Simulation summary

[B3LYP] SrAgCrSe3 in P2_1/m, copper substituting for silver, 1/4 substitution: calculated largest gap near EF = 1.382 eV, calculated E_gap (HOMO-LUMO) = 1.382 eV, total spin moment per cell = 12 μ_B, maximum spin magnetic moment on a single atom = 3.112 μ_B
[LAK] KAlSiO4 in I-4: calculated largest gap near EF = 5.026 eV, calculated E_gap (HOMO-LUMO) = 5.026 eV
[TPSS] Ta2O5 in Cmmm, molybdenum substituting for tantalum, 25% Mo doping: calculated largest gap near EF = 1.241 eV, calculated E_gap (HOMO-LUMO) = 0.000 eV [expt.: undoped Ta2O5 (phase not stated): band gap 3.85 eV (crystalline)]
[DFT-PBEsol] RaSrCdSb2 in Cmc21, Bi substituting for Sb (8-fold site), 1 in 12: calculated largest gap near EF = 0.394 eV, calculated E_gap (HOMO-LUMO) = 0.394 eV
[DFT-HSE06] Bi2O2Te in I4/mmm: calculated largest gap near EF = 0.290 eV, calculated E_gap (HOMO-LUMO) = 0.290 eV
[RS-DDH] ringwoodite (Mg2SiO4), ruthenium substituting for magnesium, 1/8 substitution: calculated largest gap near EF = 5.321 eV, calculated E_gap (HOMO-LUMO) = 5.321 eV [expt.: undoped Mg2SiO4 (forsterite, Pnma): band gap 8.8 eV (298 K, approximate value)]
[vdW-DF-cx] WSSe in P-6m2, iodine substituting for sulfur, 1/8 substitution: calculated largest gap near EF = 0.500 eV, calculated E_gap (HOMO-LUMO) = 0.000 eV [expt.: WSSe (P3m1): optical gap 1.9 eV (film, 1 layer, 0 K, photoluminescence)]
[DD-r2SCANH] ordered Mg0.25Cd0.25Zn0.5O in Pmm2, neutral oxygen monovacancy (next to 2 Mg and 2 Zn), 32-atom supercell: calculated largest gap near EF = 2.905 eV, calculated E_gap (HOMO-LUMO) = 2.905 eV
[r2SCAN+rVV10] MgV2ZrO6 in R3, neutral oxygen monovacancy (site 2 of 2), 40-atom supercell: calculated largest gap near EF = 0.351 eV, calculated E_gap (HOMO-LUMO) = 0.101 eV
[r2SCAN50] ordered Hg0.4Zn0.6Se0.8Te0.2 in R3m: calculated largest gap near EF = 2.881 eV, calculated E_gap (HOMO-LUMO) = 2.881 eV
[vdW-DF-cx] Ga3AlSiO8 in Cm, nitrogen substituting for oxygen (site 6 of 8), 1/16 substitution (remark: doubtful): calculated largest gap near EF = 2.138 eV
[DD-PBE0] ordered ZnS0.25Se0.75 in P-4m2, cadmium substituting for zinc (next to 4 Se), 1/16 substitution: calculated largest gap near EF = 2.479 eV, calculated E_gap (HOMO-LUMO) = 2.479 eV
[GW (G0W0@PBEsol)] ordered Hg0.375Zn0.625S0.125Se0.875 in Pm, neutral interstitial sulfur, 32-atom supercell: calculated largest gap near EF = 0.793 eV, calculated E_gap (HOMO-LUMO) = 0.793 eV
[r2SCAN+rVV10] ordered Sn0.25Ge0.75O2 in C2/m, iron substituting for germanium (site 2 of 2), 1/9 substitution: calculated largest gap near EF = 0.844 eV, calculated E_gap (HOMO-LUMO) = 0.844 eV
[DFT-HSE06] Li2MnSnSe4 in I-4, Ag substituting for Mn, 1 in 4: calculated largest gap near EF = 1.897 eV, calculated E_gap (HOMO-LUMO) = 0.000 eV, maximum spin magnetic moment on a single atom = 4.466 μ_B [expt.: undoped Li2MnSnSe4 (orthorhombic): band gap 2.03 eV]
[rev-vdW-DF2] BaCaCdAs2 in Cmc2_1: calculated largest gap near EF = 0.670 eV, calculated E_gap (HOMO-LUMO) = 0.670 eV